formula	symmetry	case	method	remark	mean atomic volume [A^3/atom]	measured
CdS	R3m	-3% uniaxial strain along [1-100]	PET-OMat-S+D3(BJ) (machine-learned potential)	-	25.0	unstrained CdS (F-43m): volume 24.81 Å³/atom (diffraction)
NiZn2O4	Imma	-	r2SCAN meta-GGA	-	10.2	-
AgCuF6	P312	-	GGA-PBEsol	-	12.0	-
Ga2Se2Te	I41md	-	r2SCAN meta-GGA	-	29.1	volume 28.26 Å³/atom (diffraction)
Ta12Cu3Ni	I4/mmm	-	r2SCAN meta-GGA	-	16.4	-
CeY3Rh4P4	C2	-	GGA-PBEsol	-	18.2	-
Sr2MnMoO6	I4/m	-	PET-OMat-S (machine-learned potential)	-	13.2	Sr2MnMoO6 (P21/c): volume 12.81 Å³/atom (diffraction)
Fe6TlGe	P4/mmm	-	HSE06 hybrid DFT	doubtful: it relaxed to a cell whose proportions differ from the given one's by over 8%	14.0	-
ZrHfSe4	P2/m	-	rev-vdW-DF2	-	25.0	-
Li3VO4	I4/mmm	-	HSE06 hybrid DFT	-	8.1	Li3VO4 (Pmn21): volume 10.65 Å³/atom (diffraction)
Fe2Ni5Pd5	Pmm2	ordered Pmm2 structure with 38% unlike-atom pairs	r2SCAN meta-GGA	-	12.7	-
AuAgSn4	C2/m	-	PET-OMat-S (machine-learned potential)	-	25.3	-
CeRhIn	P-62m	(0001)-plane biaxial strain: -0.75%	SOGGA11	-	21.8	-
Mn2Ga5	P4/mbm	(001)-plane biaxial strain: -1.5%	GGA-PBEsol	-	13.8	unstrained Mn2Ga5 (P4/mbm): volume 15.19 Å³/atom (293 K, diffraction)
Mg2Pb5S5Se2	R3m	-	r2SCAN meta-GGA	-	24.8	-
Na2AsGeH	P21/m	-	rev-vdW-DF2	-	20.3	-
Zr5Al2C2N	R-3m	-	PET-OMat-S (machine-learned potential)	-	16.3	-
ZnHfNbC	P2/m	-	r2SCAN meta-GGA	-	15.2	-
Ti3MoCo2Si2Ge	Pm	-	MACE-MPA-0 (machine-learned potential)	-	13.9	-
MAX-phase Ti2GaC	-	(11-20)-plane biaxial strain: -3%	GGA-PBEsol	-	12.8	-
PdHgIn4	P4/mmm	-	DFT-LDA	-	22.8	-
AgAu2PSe4	I-42m	-	DFT-LDA	-	24.2	-
C4H5N3O5	P-1	at a pressure of 2 GPa	rVV10	-	8.7	C4H5N3O5 (P-1) at ambient pressure: volume 9.84 Å³/atom (170 K, diffraction)
Mg4Rh2PtAu	R-3m	(0001)-plane biaxial strain: +1%	r2SCAN meta-GGA	-	15.5	-
AgZnGaSe3	Cm	ε_[010] = +1%, uniaxial	HSE06 hybrid DFT	-	24.6	-
MnAg3Zn4	P4/mmm	-	MACE-MPA-0 (machine-learned potential)	-	15.5	-
C14H14N4O4	P-1	-	r2SCAN+rVV10	-	9.0	volume 9.93 Å³/atom (298 K, diffraction)
Ga3In4As4Sb3	R3m	-	SOGGA11	-	29.0	-
ScV2B6	P6/mmm	-	r2SCAN meta-GGA	-	8.4	-
Sc2ZnAl	P4/mmm	-	HSE06 hybrid DFT	-	19.0	-
NaAlS2	I-42d	-	MS0	-	22.5	-
Ti5IrGa2	I4/mmm	-	MACE-MPA-0 (machine-learned potential)	-	15.9	-